DFT results

When CoS in P63/mmc (at 2 GPa) is calculated with DFT-LDA, the V/N is 11.5 Å³ per atom. In experiments on CoS (P63/mmc) at ambient pressure, the volume is 12.66 Å³/atom (diffraction). When PbCd4S4Se in I-4m2 is calculated with SevenNet-l3i5+D3(BJ) (machine-learned potential), the V/N is 27.8 Å³ per atom. When Li6CSe in P-6m2 (at 3 GPa) is calculated with DFT (PBEsol) (remark: doubtful), the V/N is 12.1 Å³ per atom. We ran r2SCAN meta-GGA on In3PSb2 in I4/mmm, tetragonal (+0.8% uniaxial deformation along [100]) and found that its V/N is 26.0 Å³ per atom.